DFT (PBEsol) run on Nb₅Ni in P4/mmm, #123 finished: V/N = 16 A^3/atom; vs observed: Nb5Ni (Fd-3m): volume = 16.44 Å³/atom (diffraction)
GFN1-xTB (tight binding) run on Al₂As₅In₃ in R3m, #160 finished: V/N = 25 A^3/atom
DFT-LDA run on MgSe₂Sr in R3̄m, #166, biaxially strained by +0.5% in the (0001) plane finished: V/N = 24 A^3/atom
optB88-vdW run on BiCa₂Cd₂P₂SbSr₂ in Cm, #8, keeping the Sr₂Ca₂Mg₂P₂BiSb lattice finished: calculated direct gap E_g,dir = 0.262 eV
r2SCAN+SOC run on Al₂SeY₂ in R3̄m, #166 finished: V/N = 23 A^3/atom
SCAN+rVV10 run on CoTi₂ in I4/mcm, #140, keeping the Zr₂Co lattice finished: calculated bandgap = 0.0 eV; vs observed: unstrained CoTi2 (Fd-3m): band gap = 0 eV (a metal, no gap)
DFT (PBEsol) run on PdSbSe in Pmn2₁, #31 finished: bulk modulus K = 100 GPa
DFT (PBEsol) run on Y3PdLiAg in I4/mmm finished: V/N = 22 A^3/atom
DFT (PBEsol) run on Au₂CaLa in Fm3̄m, #225 finished: D(E) averaged from about 0.2 eV below to about 0.2 eV above E_F = 0.685 states/eV per atom, avg. Fermi velocity v_F = 5.511 10⁵ m/s, unscreened plasma energy averaged over polarisation directions = 5.143 eV, directionally averaged resistivity–mean free path product = 11.24 10⁻¹⁶ Ω m²
r2SCAN meta-GGA run on BaO in P6₃/mmc, #194 finished: unit cell dimension a = 4.537 Å, c = 5.574 Å, mass per unit volume = 5.124 g/cm³, average nearest-neighbor distance ⟨d_NN⟩ = 2.620 Å, minimum first-shell distance around O = 2.620 Å, longest O–neighbour distance in the first coordination sphere = 2.787 Å; vs observed: BaO (cubic, Fm-3m): density = 5.992 g/cm³ (single crystal, 298 K)
r2SCAN meta-GGA run on Ti6In2O in Fm-3m finished: bulk modulus K = 135 GPa
PBEsol on HSE06 bands + spin-orbit coupling run on InS in R3m, #160, biaxially strained by -3.6% in the (0001) plane finished: orientation-averaged electron mobility at 300 K = 184.8 cm²/(V s), average electron mobility in the strained plane at 300 K = 166.1 cm²/(V s), out-of-plane electron mobility at 300 K under in-plane strain = 222.2 cm²/(V s), μ_h (300 K, directional average) = 40.88 cm²/(V s), mean in-plane hole mobility at 300 K (plane of strain) = 8.059 cm²/(V s), out-of-plane hole mobility at 300 K (normal to the strain plane) = 106.5 cm²/(V s); vs observed: unstrained InS (orthorhombic, Pnnm): electron mobility = 50 cm²/(V s)
PET-OMat-S (machine-learned potential) run on C₂Ti₂W in R3m, #160 finished: bulk modulus K = 227 GPa
PET-OMAD-S (machine-learned potential) run on Al2BP3 in I-4m2 finished: shear modulus (VRH average) = 54.63 GPa, Hill-averaged Young's modulus = 138.9 GPa, stiffness matrix element C11 = 177.1 GPa, stiffness matrix element C12 = 41.11 GPa, stiffness matrix element C13 = 73.81 GPa, stiffness matrix element C33 = 185.1 GPa
EAM (force field) run on NiPt3Au4 in R-3m finished: shear modulus (VRH average) = 43.04 GPa, Hill-averaged Young's modulus = 120.8 GPa, stiffness matrix element C11 = 268.0 GPa, stiffness matrix element C12 = 176.0 GPa, stiffness matrix element C13 = 173.9 GPa, stiffness matrix element C33 = 299.9 GPa
HSE06 hybrid DFT run on BaK₂Mo₂O₈ in R3̄m, #166, uniaxial [11̄00] strain of +2%, laterally clamped finished: calculated bandgap = 6.0 eV
HSE06 hybrid DFT run on Al₃Cu₂Ti₃ in P3m1, #156 finished: net magnetization = 0.3 μB/atom
DFT (PBEsol) run on AlGa₂LaPt in Imm2, #44 finished: E_f = -0.9 eV/atom
MACE-MPA-0 (machine-learned potential) run on BaBiO₃ in R3, #146 finished: E_f = -1.9 eV/atom
LDA (VWN) run on Ca2Si3 in Immm finished: D(E) averaged from about 0.2 eV below to about 0.2 eV above E_F = 0.477 states/eV per atom
vdW-DF-C09 run on LaLuO₂ in R3̄m, #166 (remark: doubtful) finished: avg. Fermi velocity v_F = 4.658 10⁵ m/s
HSE12s run on InV₂Zn₅ in C222, #21 finished: calculated bandgap = 0.0 eV
HSE06 hybrid DFT run on CrInO₂ in R3̄m, #166, biaxially strained by +0.5% in the (112̄0) plane finished: V/N = 13 A^3/atom
PET-MAD-S 1.6 (machine-learned potential) run on F₈SrY₂ in C2/m, #12 finished: minimum optical phonon frequency ω_min at the Γ point (imaginary modes negative) = 40.31 1/cm
SCAN run on F₄LiRh in Cmmm, #65, uniaxial [010] strain of +1.2% finished: calculated direct gap E_g,dir = 2.188 eV
r2SCAN+D3(BJ)-ATM run on Mg2ZnCd2O5 in Imm2 finished: directionally averaged hole effective mass (harmonic mean) = 1.268 m0
DFT (PBEsol) run on IrPtCuGa in F-43m finished: minimum optical phonon frequency ω_min at the Γ point (imaginary modes negative) = 129.2 1/cm, electron-phonon coupling constant λ = 0.137, mean free path of electrons at 300 K = 26.55 nm
SevenNet-0+D3(BJ) (machine-learned potential) run on CaIn₄MgO₈ in Pm, #6 (remark: doubtful: it relaxed to a cell whose proportions differ from the given one's by over 8%) finished: E_f = -1.9 eV/atom
HSE06 hybrid DFT run on O₄ScTa in I4₁md, #109, keeping the GaTaO₄ lattice finished: calculated bandgap = 5.0 eV
PET-OMat-S+D3(BJ) (machine-learned potential) run on Mg2SnGeN4 in Pmn21, -1% uniaxial strain along [100] finished: total energy per atom referenced to zero strain = 0.925 meV atom⁻¹, stress along the uniaxial loading direction (positive for tension) = -2.333 GPa
HISS run on fluorite-type NiSi₂, (110)-plane biaxial strain: -2.25%, cell clamped out of plane finished: minimum optical phonon frequency ω_min at the Γ point (imaginary modes negative) = 348.0 1/cm
PET-MAD-S 1.6 (machine-learned potential) run on F₆GeInLi in P312, #149 finished: minimum optical phonon frequency ω_min at the Γ point (imaginary modes negative) = 46.46 1/cm